DFT results

DFT (PBEsol) gives Pd in Fm-3m a B_0 of 208 GPa. Experiment gives it a bulk modulus of 181 GPa.

PET-MAD-S 1.6 (machine-learned potential) gives MgGeN₂ in P3m1, No. 156 a B_0 of 137 GPa.

DFT (PBEsol) gives CaTi₂SnO₆ in P4/mmm, No. 123 a B_0 of 190 GPa.

revPBE predicts that NaBr in P6₃/mmc, No. 194 (started as P-62m) has a B_0 of 17 GPa. When NaBr (Fm-3m) is measured, the bulk modulus is 19.6 GPa (single crystal, 298 K, from single-crystal elastic constants).

PET-OMAD-S (machine-learned potential) predicts that BaNaAl₈ in Cmmm, No. 65 has a B_0 of 48 GPa.

DFT (LDA) predicts that ordered AlTe₀.₅Se₀.₅ in P6̄m2, No. 187 has a B_0 of 30 GPa.

SevenNet-0 (machine-learned potential) gives Ti₂AgCu₃ in P3m1, No. 156 a B_0 of 106 GPa.

PET-OMat-S (machine-learned potential) gives K₄Sb₃ in Cmcm, No. 63 a B_0 of 14 GPa.

PET-OMat-S (machine-learned potential) gives FePtNi₆ in Cmcm, No. 63 a B_0 of 189 GPa.

MACE-MPA-0 (machine-learned potential) predicts that Mn₂Fe₃Pt₄Ni₃ in Amm2, No. 38 has a B_0 of 172 GPa.

PET-OMat-S (machine-learned potential) predicts that TiNbVSi6 in P2 has a B_0 of 160 GPa.

DFT (PBEsol) predicts that Mg2Pb in Fm-3m has a B_0 of 40 GPa. In the lab, it shows a bulk modulus of 38.6 GPa.